PBEsol+DMFT at 600 K, paramagnetic predicts that B<sub>2</sub>MnO<sub>4</sub> (space group Pc, monoclinic) (double counting: following, kelvin: 600) has a DMFT band gap in the paramagnetic phase of 6.0 eV, a largest dynamically screened local magnetic moment along a single axis in the paramagnetic phase (DMFT) of 4.9 Bohr magnetons and a largest single-axis instantaneous local moment from dynamical mean-field theory of 4.88 Bohr magnetons.
r2SCAN+rVV10 gives BaTe2O6 (space group Cmcm) a theoretical smallest direct band-gap energy E<sub>g</sub>,dir of 2.91 eV.
r2SCAN+rVV10 gives Lu2TeO6 (space group P21/c) a magnetization M of 0.00 μB/atom.
r2SCAN+rVV10 gives Cs<sub>2</sub>N<sub>2</sub>Si (space group C2/m, monoclinic) a ρ of 4.71 g/cm^3, a ΔE vs. competing phases of -26 meV/atom and a cohesive energy (E<sub>coh</sub>) of 3.90 eV/atom.
r2SCAN+U predicts that MnO<sub>3</sub>Se (space group P2<sub>1</sub>/c, monoclinic) has a cell volume per atom of 15.0 Å³ per atom. Experiment gives MnO3Se (P21/c) a volume of 14.35 Å³/atom (293 K, diffraction).
optB86b-vdW predicts that potassium strontium antimonide (KSrSb) (space group P6<sub>3</sub>/mmc, hexagonal) has a magnetization M of 0.00 μB/atom.
r2SCAN gives F<sub>12</sub>Lu<sub>3</sub>Sb (space group Pm, monoclinic) a theoretical band gap of 5.74 eV.
r2SCAN+rVV10 gives titanium molybdenum telluride (TiMoTe<sub>4</sub>) (space group Pmma, orthorhombic) a magnetization M of 0.00 μB/atom.
HSE06 gives lanthanum magnesium phosphide (LaMg<sub>3</sub>P<sub>3</sub>) (space group P-31m, trigonal) a theoretical smallest direct band-gap energy E<sub>g</sub>,dir of 1.92 eV.
HSE06 predicts that cesium platinum arsenide (Cs<sub>2</sub>PtAs<sub>2</sub>) (space group P2<sub>1</sub>/c, monoclinic) has a theoretical smallest direct band-gap energy E<sub>g</sub>,dir of 0.91 eV.
HSE06 predicts that Rb2HfO3 (space group C2/m) has a theoretical smallest direct band-gap energy E<sub>g</sub>,dir of 4.92 eV.
r2SCAN+U predicts that manganese vanadium rhenium oxide (MnVReO<sub>7</sub>) (space group R3, rhombohedral) has a ΔE<sub>f</sub> of -2.05 eV/atom.
HSE06 gives rucklidgeite (Bi<sub>2</sub>PbTe<sub>4</sub>) a theoretical smallest direct band-gap energy E<sub>g</sub>,dir of 0.79 eV.
HSE06 gives Br<sub>2</sub>MoS<sub>2</sub>V (space group Imm2, orthorhombic) a theoretical band gap of 1.16 eV.
r2SCAN predicts that KCo2Se2 (space group I4/mmm) (remark: the magnetic order is undecided) has a largest site-resolved magnetic moment of 2.22 Bohr magnetons, a magnetization of 0.00 T, a Fermi-level spin polarization magnitude of 0.0 % and a magnetic energy difference ΔE = E<sub>other</sub> − E<sub>FM</sub> (lowest-energy other order) of -2 meV per magnetic atom. As measured, it has an ordered moment of 0.6 μB (for Co, give or take 0.1, at 3.5 K, by neutron diffraction, on a powder).
r2SCAN+U gives F<sub>4</sub>FeH (space group Cc, monoclinic) a magnetic energy difference ΔE = E<sub>other</sub> − E<sub>FM</sub> (lowest-energy other order) of -78 meV per magnetic atom.
r2SCAN gives sulvanite Cu<sub>3</sub>NbS<sub>4</sub> a cell volume per atom of 20.6 Å³ per atom. Experimentally, it has a volume of 20.80 Å³/atom (294 K, diffraction).
r2SCAN+U gives lithium nickel fluoride (LiNi<sub>2</sub>F<sub>6</sub>) (space group Cmmm, orthorhombic) a ΔE<sub>f</sub> of -2.32 eV/atom.
r2SCAN+U gives FeHMnO<sub>4</sub> (space group P2<sub>1</sub>, monoclinic) a largest altermagnetic band splitting of 0.42 eV, an average altermagnetic spin splitting of 0.091 eV and an energy of the lowest non-altermagnetic order relative to the lowest altermagnetic order of 13.3 meV per magnetic atom.
r2SCAN gives B<sub>3</sub>Cd<sub>5</sub>ClO<sub>9</sub> (space group Cm, monoclinic) a magnetization M of 0.00 μB/atom.
HSE06 gives cesium lead bromide (CsPbBr<sub>3</sub>) (space group P-1, triclinic) a theoretical band gap of 3.96 eV.
r2SCAN+D4 gives the Zr-Ir-Bi compound ZrIrBi (space group F-43m, cubic) a ρ of 12.32 g/cm^3 and a ΔE vs. competing phases of -145 meV/atom.
r2SCAN+U+rVV10 fit to orders, Monte Carlo gives strontium manganese oxide (SrMn<sub>2</sub>O<sub>4</sub>) (space group Ama2, orthorhombic) (transition: Néel) a T_N from exchange constants fitted to spin-configuration energies of 68 K.
r2SCAN+U+rVV10 gives thallium titanium chloride (TlTiCl<sub>3</sub>) (space group Cmcm, orthorhombic) a largest site-resolved magnetic moment of 1.47 Bohr magnetons, a magnetization of 0.00 T and a magnetic energy difference ΔE = E<sub>other</sub> − E<sub>FM</sub> (lowest-energy other order) of -134 meV per magnetic atom.
r2SCAN gives rock-salt LaP (space group Fm-3m) a modulus of rigidity (G) of 47.7 GPa and an elastic modulus (E) of 118 GPa.
r2SCAN+rVV10 predicts that RbNiBr3 (space group P63/mmc) has an energy difference ΔE = E(AFM) − E(FM) with both states in the same structure of -14.4 meV per magnetic atom, a change in the magnetic energy difference (antiparallel minus parallel) per 1% volume increase of 1.22 meV per magnetic atom, a relative volume difference between parallel and antiparallel spin alignments (parallel minus antiparallel) of 0.64 %, a ratio of local moment magnitudes in the ferromagnetic state to those in the antiferromagnetic state of 1.01, a proportion of the energy gain from antiparallel spin ordering removed by expanding the cell volume by 1% of 8.5 % and an energy difference E<sub>FM</sub> − E<sub>AFM</sub> at the same geometry of 14 meV per magnetic atom.
r2SCAN predicts that the Rb-Pt compound Rb<sub>2</sub>Pt<sub>7</sub> (space group P-3m1, trigonal) has a theoretical band gap of 0.00 eV.
HSE06 with spin-orbit coupling gives Mg2Al2Se5 (space group P-3m1) a theoretical band gap of 2.00 eV.
r2SCAN+rVV10 predicts that cesium rhodium niobium telluride (Cs<sub>2</sub>Rh<sub>3</sub>Nb<sub>3</sub>Te<sub>12</sub>) (space group Pm, monoclinic) has a magnetization M of 0.00 μB/atom.
r2SCAN gives O<sub>2</sub>Si (space group Cmc2<sub>1</sub>, orthorhombic) a ΔE<sub>f</sub> of -3.01 eV/atom. As measured, O2Si (α) has a formation enthalpy of -910.7 kJ/mol (single crystal, 298.15 K, calorimetry).
r2SCAN+U predicts that Ba2CoMnO6 (space group C2/m) has a ρ of 5.94 g/cm^3 and a ΔE vs. competing phases of 4 meV/atom.
r2SCAN predicts that B<sub>2</sub>KO<sub>6</sub>P (space group P2<sub>1</sub>, monoclinic) has a theoretical smallest direct band-gap energy E<sub>g</sub>,dir of 6.56 eV.